Calculated properties

r2SCAN meta-GGA predicts that Pt3Bi2S2 (I2_13, cubic) has a formation enthalpy of -0.38 eV/atom.
r2SCAN meta-GGA gives ScWB4 (Pbam, orthorhombic) a formation enthalpy of -0.62 eV/atom.
r2SCAN+rVV10 predicts that WAlB MAB phase has a formation enthalpy of -0.33 eV/atom.
HSE06 hybrid DFT predicts that HfSnO3 (R-3c, rhombohedral) (spin-paired calculation) has a formation enthalpy of -2.43 eV/atom.
In the lab, TbTe (Fm-3m) shows a formation enthalpy of -340 kJ/mol (powder, 298 K, EMF of concentration cells). r2SCAN+rVV10 predicts that TbTe (Fm-3m, cubic) has a formation enthalpy of -1.57 eV/atom.
r2SCAN meta-GGA predicts that Hf2ReAl (Fm-3m) has a formation enthalpy of -0.41 eV/atom.
HSE06 hybrid DFT predicts that RaNbO3 (P6_3/mmc, hexagonal) has a formation enthalpy of -2.79 eV/atom.
r2SCAN meta-GGA gives TlTaWO6 (Ima2) a formation enthalpy of -2.46 eV/atom.
r2SCAN+D4 gives PtGeS (Pca2_1, orthorhombic) a formation enthalpy of -0.69 eV/atom.
Measurements on VO2 (α) find a formation enthalpy of -714.1 kJ/mol (298 K). r2SCAN+U predicts that VO2 (P4/nmm, tetragonal) has a formation enthalpy of -2.34 eV/atom.
r2SCAN meta-GGA gives LiCaTa2O4F (P-6c2, hexagonal) a formation enthalpy of -2.89 eV/atom.
r2SCAN meta-GGA gives Cd3Sb2O8 (C2/c, monoclinic) a formation enthalpy of -1.44 eV/atom.
Measurements on AgCd3 (P63/mmc) find a formation enthalpy of -0.0533 eV/atom (298 K). r2SCAN meta-GGA gives AgCd3 (I4/mmm, tetragonal) a formation enthalpy of -0.01 eV/atom.
r2SCAN meta-GGA gives AgScV2Te4 (P21/m) a formation enthalpy of -0.76 eV/atom.
r2SCAN meta-GGA predicts that sulvanite-type Cu3TaS4 (P-43m) has a formation enthalpy of -0.72 eV/atom.
r2SCAN+rVV10 predicts that ScMo2S4Cl3 (P312, trigonal) has a formation enthalpy of -1.58 eV/atom.